Compound	Symmetry	Case	Theory	Remark	Result	measured
ZrO2	P42/nmc	-0.8% biaxial strain in the (001) plane	PBEsol	-	volume 11 A^3/atom	unstrained ZrO2 (P42/nmc): volume 11.16 Å³/atom (diffraction)
intermetallic Li2ZnAl	Fm-3m	-	PBEsol	without LO-TO splitting	highest optical phonon frequency at Γ 397 cm-1	-
Ge2As2Te5	P-3m1	+3% uniaxial strain along [11-20], other dimensions held	rev-vdW-DF2	-	strain energy per atom 6.975 meV per atom; σ (uniaxial, tension positive) 2.647 GPa	-
MgSnO2 (magnesium tin oxide)	-	free-standing 2D crystal	PBE+D3(BJ)	doubtful	valence band maximum below the vacuum level 3.7 eV	-
ordered Hf0.5Zr0.5N	P4/mmm	-	SevenNet-0 (machine-learned potential)	-	volume 12 A^3/atom	-
carbon (C)	-	free-standing 2D crystal, biaxial in-plane strain ε = +1.6%	SCAN	-	strain energy per atom 16.90 meV per atom; average in-plane stress σ_2D (+ tensile, − compressive) 6.426 N/m	-
AgCuAl3	P3m1	-1.6% biaxial strain in the (0001) plane	PBEsol	-	D(E) averaged from about 0.4 eV below to about 0.4 eV above E_F 0.279 states/eV per atom; strain energy per atom 4.868 meV per atom; mean in-plane stress (negative in compression) -3.103 GPa	-
Mg2AsI	R3m	uniaxial strain ε = +1.5% along [11-20]	SCAN	-	theoretical energy band gap 1.1 eV	-